{"compound": "In3SeS", "space_group": "No. 10", "method": "LDA", "density of states N(E) averaged over approximately EF ± 0.4 eV [states/eV per atom]": 0.279, "enthalpy of mixing ΔH_mix from the R-3m end members In3Se2 and In3S2 [meV atom⁻¹]": 4.796}
{"compound": "Sc3Cu2Zn", "space_group": "P4/mmm", "method": "r2SCAN", "mean atomic volume [Å^3/atom]": 17.5}
{"compound": "barium silver bismuth sulfide (BaAgBiS3)", "space_group": "No. 11", "method": "SCAN+rVV10", "remark": "doubtful", "harmonic mean of the directional hole effective masses [m0]": 1.490}
{"compound": "Mn2GeS4", "space_group": "No. 121", "method": "PBEsol", "Voigt–Reuss–Hill shear modulus [GPa]": 16.43, "isotropic Young's modulus in the Voigt–Reuss–Hill (VRH) scheme [GPa]": 41.92, "maximum local spin moment [μ_B]": 3.726, "VRH Poisson's ratio": 0.276, "vL (polycrystal) [km s⁻¹]": 3.846, "expt.": "Mn2GeS4 (orthorhombic, Pnma): ordered moment 4.7 μB (for Mn, 4.2 K)"}
{"compound": "calcium tin selenide (Ca2SnSe3)", "space_group": "No. 164", "method": "OFR2", "harmonic mean of the directional hole effective masses [m0]": 0.367}
{"compound": "BGaAl3As5", "space_group": "No. 44", "method": "PBEsol", "harmonic mean of the directional hole effective masses [m0]": 0.207, "Voigt–Reuss–Hill shear modulus [GPa]": 45.56, "isotropic Young's modulus in the Voigt–Reuss–Hill (VRH) scheme [GPa]": 114.7, "VRH Poisson's ratio": 0.259, "empirically predicted hardness HV [GPa]": 6.880}
{"compound": "Al2STe2", "space_group": "No. 44", "method": "PET-OMAD-S (machine-learned potential)", "Voigt–Reuss–Hill shear modulus [GPa]": 17.79, "isotropic Young's modulus in the Voigt–Reuss–Hill (VRH) scheme [GPa]": 43.10, "VRH Poisson's ratio": 0.211, "vL (polycrystal) [km s⁻¹]": 3.474, "polycrystalline shear wave velocity [km s⁻¹]": 2.103, "elastic-constant Debye temperature TD [K]": 227.4}
{"compound": "Al2InBNP3", "space_group": "No. 8", "method": "r2SCAN", "average Al nearest-neighbor distance [Å]": 2.092, "average In nearest-neighbor distance [Å]": 2.297}
{"compound": "barium tin sulfide (Ba3SnS4)", "space_group": "No. 25", "system": "6 GPa", "method": "PBEsol", "wavenumber of the lowest-lying optical phonon at the Brillouin zone centre (negative if imaginary) [cm⁻¹]": 30.43, "mean high-frequency relative permittivity": 8.128, "zero-frequency electronic refractive index (directional average)": 2.851}
{"compound": "rubidium gold iodide (Rb3AuI2)", "space_group": "No. 139", "method": "LDA", "E_f [eV/atom]": -1.17}
{"compound": "Mn2P", "space_group": "I4/mcm", "system": "+3.6% shear strain between [001] and [110]", "method": "r2SCAN", "calculated E_gap [eV]": 0.00, "expt.": "unstrained Mn2P (P-62m): band gap 0 eV (a metal, no gap)"}
{"compound": "Na2LaBiSe2S2", "space_group": "No. 10", "method": "r2SCAN", "mean high-frequency relative permittivity": 6.341, "zero-frequency electronic refractive index (directional average)": 2.518}
{"compound": "sodium lithium rhodium chloride (Na2LiRhCl6)", "space_group": "No. 146", "method": "HSE06", "remark": "without LO-TO splitting", "highest Γ-point phonon frequency [cm⁻¹]": 329}
{"compound": "L12 TaCo3", "method": "LDA", "density of states N(E) averaged over approximately EF ± 0.4 eV [states/eV per atom]": 1.071}
{"compound": "LaZnAl intermetallic", "space_group": "No. 129", "method": "PBEsol", "e-ph resistivity at room temperature (I ∥ ab) [uOhm cm]": 49.16, "phonon resistivity ρph parallel to c at room temperature [uOhm cm]": 146.7, "EPC constant λ": 0.802, "electron mean free path at room temperature [nm]": 3.237}
{"compound": "Sc3N", "space_group": "R-3c", "method": "SevenNet-0 (machine-learned potential)", "mean atomic volume [Å^3/atom]": 18.5}
{"compound": "Al7P6Sb", "space_group": "No. 160", "method": "PBEsol", "mean atomic volume [Å^3/atom]": 21.5}
{"compound": "AgGaTe2O8", "space_group": "C2/m", "method": "r2SCAN", "electron effective mass m* [m0]": 0.37}
{"compound": "FeB-type hafnium monosilicide", "space_group": "No. 62", "system": "+1.12% shear, axes [010] and [100]", "method": "HSE06", "density of states N(E) averaged over approximately EF ± 0.2 eV [states/eV per atom]": 0.170, "strain energy per atom [meV atom⁻¹]": 1.050, "shear component of the stress tensor [GPa]": 1.765}
{"compound": "gold vanadium selenide (Au3VSe4)", "space_group": "No. 215", "method": "r2SCAN", "electron effective mass m* [m0]": 1.68}
{"compound": "CuGaSn intermetallic", "space_group": "No. 216", "method": "PBEsol", "density of states N(E) averaged over approximately EF ± 0.2 eV [states/eV per atom]": 0.359, "⟨vF⟩ [10⁵ m/s]": 11.54, "Voigt–Reuss–Hill shear modulus [GPa]": 22.30, "isotropic Young's modulus in the Voigt–Reuss–Hill (VRH) scheme [GPa]": 61.21, "elastic modulus C11 [GPa]": 112.3, "elastic modulus C12 [GPa]": 64.09}
{"compound": "InGa5ScSb7", "space_group": "R3m", "method": "GAM", "E_f [eV/atom]": -0.12}
{"compound": "In3Al2P2As3", "space_group": "No. 160", "system": "(0001) biaxial strain, ε = -1%", "method": "B3LYP", "mean atomic volume [Å^3/atom]": 25.7}
{"compound": "KNa2P", "space_group": "Fm-3m", "method": "HSE06", "calculated direct band gap [eV]": 1.714, "harmonic mean of the directional hole effective masses [m0]": 0.380, "Voigt–Reuss–Hill shear modulus [GPa]": 15.59, "isotropic Young's modulus in the Voigt–Reuss–Hill (VRH) scheme [GPa]": 39.13, "elastic modulus C11 [GPa]": 44.96, "elastic modulus C12 [GPa]": 17.41}